Benchmark for Ba2Nd2Co4O11 (Pmmm)

Volume. In the lab it is 12.16 Å³/atom (diffraction). Calculations give 12.45 Å³/atom with r2SCAN.